Computed values

[r²SCAN] Ca3UHf2N6 (calcium uranium hafnium nitride) (space group C2/m): U magnetic moment = 0.90 μB
[r2SCAN+U] CsZnPuCl6 (space group P312): Pu magnetic moment = 4.72 μB
[r²SCAN] LaNbSn (space group P4/nmm): La magnetic moment = 0.24 μB, Nb magnetic moment = -0.03 μB
[r2SCAN+U] Cs2AgCeBr6 (cesium silver cerium bromide) (space group Fm-3m): Ce magnetic moment = 1.01 μB
[r²SCAN] RbNp2F8 (space group C2/m): Np magnetic moment = 3.06 μB
[r²SCAN] Ni2RhPt intermetallic (space group I-4m2): Rh magnetic moment = 0.92 μB, Pt magnetic moment = 0.46 μB
[r²SCAN] TaMnNi2 (space group P4/mmm): Ta magnetic moment = -0.47 μB, Mn magnetic moment = 2.52 μB, Ni magnetic moment = 0.09 μB
[r2SCAN+U] SrNiRuO6 (strontium nickel ruthenium oxide) (space group C2): Ni magnetic moment = 0.04 μB, Ru magnetic moment = 0.95 μB
[r2SCAN+U+rVV10] RbPbMn2Cl8 (space group P-3): Pb magnetic moment = -0.12 μB, Mn magnetic moment = 4.18 μB
[r²SCAN] MnFe4B2P (space group I4/mcm): Mn magnetic moment = 2.69 μB, Fe magnetic moment = 2.19 μB, B magnetic moment = -0.10 μB, P magnetic moment = -0.07 μB
[r²SCAN] LaMoFe11 intermetallic (space group Imm2): La magnetic moment = -0.32 μB, Mo magnetic moment = -0.85 μB
[r²SCAN] Fe3Ni12Zn intermetallic (space group P4/mmm): Zn magnetic moment = -0.05 μB
[r2SCAN+U] CrV5O12 (chromium vanadium oxide) (space group C2): Cr magnetic moment = 2.43 μB
[r²SCAN] Fe4Ni5Pt4 intermetallic (space group I4/m): Fe magnetic moment = 3.27 μB, Pt magnetic moment = 0.37 μB
[r2SCAN+rVV10] FrCuCrTe3 (francium copper chromium telluride) (space group P21/m): Cu magnetic moment = -0.06 μB, Cr magnetic moment = 3.08 μB
[r²SCAN] Na5CuF8 (sodium copper fluoride) (space group Cmmm): Cu magnetic moment = 1.21 μB
[r²SCAN] Na2CuRhO4 (sodium copper rhodium oxide) (space group P2/m): Cu magnetic moment = 0.91 μB, Rh magnetic moment = 0.17 μB
[r2SCAN+U] BiCu3Ni4O12 (bismuth copper nickel oxide) (space group Im-3): Cu magnetic moment = 0.11 μB, Ni magnetic moment = 1.15 μB, O magnetic moment = -0.09 μB
[r²SCAN] Fe3Pt2 (space group Fdd2): Pt magnetic moment = 0.43 μB
[r2SCAN+U] FeAmO3 (space group Pnma): Am magnetic moment = 5.43 μB
[r²SCAN] V6CrGe (space group Pm-3): V magnetic moment = -0.23 μB, Cr magnetic moment = 1.86 μB
[r2SCAN+rVV10] Rb3CeBi2S6 (space group C2/m): Ce magnetic moment = 1.00 μB
[r²SCAN] WNi4Ru intermetallic (space group F-43m): W magnetic moment = -0.10 μB, Ni magnetic moment = 0.44 μB, Ru magnetic moment = 0.53 μB
[r²SCAN] CoPt2Cu intermetallic (space group R-3m): Co magnetic moment = 2.12 μB, Pt magnetic moment = 0.21 μB, Cu magnetic moment = 0.03 μB
[r²SCAN] Ti3CrIn2C2 (titanium chromium indium carbide) (space group P3m1): Cr magnetic moment = 2.01 μB
[r²SCAN] Yb(CH3ON)2(HCO2)3 (space group C2): Yb magnetic moment = 0.94 μB
[r2SCAN+U] LaNpO2Cl2 (space group P4mm): Np magnetic moment = 3.41 μB
[r2SCAN+rVV10] Cs2Np2S5 (cesium neptunium sulfide) (space group Cmce): Np magnetic moment = 2.97 μB
[r²SCAN] ScTaCo2 intermetallic (space group P4/mmm): Sc magnetic moment = -0.21 μB, Ta magnetic moment = -0.09 μB, Co magnetic moment = 1.40 μB
[r²SCAN] Na3Cr3TaSe8 (sodium chromium tantalum selenide) (space group R-3m): Cr magnetic moment = 3.06 μB, Ta magnetic moment = 0.48 μB
[r2SCAN+U] MgMnO3 ilmenite: Mn magnetic moment = 2.64 μB; vs experiment: ordered moment = 2.527 μB (for Mn, 3 K, powder neutron diffraction)
[r2SCAN+U] CuMg30CrO32 (copper magnesium chromium oxide) (space group P4/mmm): Cu magnetic moment = -0.03 μB, Cr magnetic moment = 2.45 μB